Simulation summary

When a (010) slab of hafnium titanate (HfTiO₄) (#18) (t_film = 5.1 Å) is calculated with RPBE, the electron affinity (EA) is 3.64 eV. We ran PBE+D3(BJ) on a sheet of WSeTe (P63mc) (2 layers) (remark: doubtful) and found that its electron affinity (EA) is 3.18 eV. We ran PBEsol on the (112̄0) Al1 In1 N4 Y2 surface (#156) (t_film = 5.4 Å) and found that its electron affinity (EA) is 2.95 eV. When Te_Se[0] (site 1 of 2) in a sheet of Ga6 S1 Se3 Te2 (36-site supercell) is calculated with PBE+D3(BJ) (remark: doubtful), the electron affinity (EA) is 3.67 eV. We ran r2SCAN on a sheet of Pt1 S4 Sn1 (#12) (number of layers: 2) and found that its electron affinity (EA) is 5.09 eV. We ran HSE06@PBE on the (0001) surface of α-quartz GeO2 (P3121) (13.4 Å film) and found that its electron affinity (EA) is 4.71 eV. We ran HSE06+D3(BJ) on Te_S in a sheet of indium monosulfide (InS) (1/18 substitution) (remark: doubtful) and found that its electron affinity (EA) is 3.99 eV. When a sheet of Hf2ZrS6 is calculated with HSEsol, the electron affinity (EA) is 5.05 eV. When a sheet of 3R-indium monoselenide (number of layers: 3) is calculated with PBE0@PBE, the electron affinity (EA) is 4.24 eV. Measurements on InSe (layered, R3m) find an electron affinity of 4.45 eV (few layers). We ran PBE on the (001) surface of β-TaNO (P21/c) (5.1 Å film) and found that its electron affinity (EA) is 4.86 eV. When the (001) surface of scheelite SrWO4 (I41/a) (11.8 Å film) is calculated with HSE06@PBE, the electron affinity (EA) is 2.20 eV. We ran rev-vdW-DF2 on a sheet of Ge1 S3 Sn1 (#14) (number of layers: 2) and found that its electron affinity (EA) is 4.27 eV. When a (112̄0) slab of akimotoite (magnesium metasilicate) (#148) (t_film = 7.1 Å) is calculated with LDA, the electron affinity (EA) is 3.37 eV. We ran LDA on a sheet of β-GaSe (P63/mmc) (3 layers) and found that its electron affinity (EA) is 4.45 eV. When GaSe (phase not stated) is measured, the electron affinity is 3.35 eV. When the (110) surface of LiSi2N3 (Cmc21) (13.8 Å film) is calculated with PBEsol, the electron affinity (EA) is 1.87 eV. When a sheet of Mo1 Te4 W1 (#8) (1 layer thick) is calculated with revTPSS, the electron affinity (EA) is 3.84 eV. When a sheet of Br2 I2 In1 Li1 (#10) (1 layer thick) is calculated with LDA, the electron affinity (EA) is 5.05 eV. We ran PBEsol on a sheet of Al4 N3 P1 and found that its electron affinity (EA) is 3.32 eV. We ran PBE+D3(BJ) on a (110) slab of sodium sulfide (Na₂S) (#225) (t_film = 11.3 Å) and found that its electron affinity (EA) is 2.29 eV. When a sheet of HfSSe (C2/m) (1 layer) is calculated with HSE06@PBE, the electron affinity (EA) is 4.75 eV. We ran PBE0@PBE on a sheet of In2 S1 Te1 (remark: doubtful) and found that its electron affinity (EA) is 3.63 eV. When a sheet of As1 Ge5 P5 Si1 (#8) (number of layers: 2) is calculated with LDA (remark: doubtful), the electron affinity (EA) is 4.34 eV. We ran r2SCAN+rVV10 on a sheet of β-PbO (Pbcm) (2 layers) and found that its electron affinity (EA) is 2.23 eV. We ran LDA on the (010) Al2 As5 B1 In2 surface (#8) (t_film = 7.9 Å) and found that its electron affinity (EA) is 4.36 eV.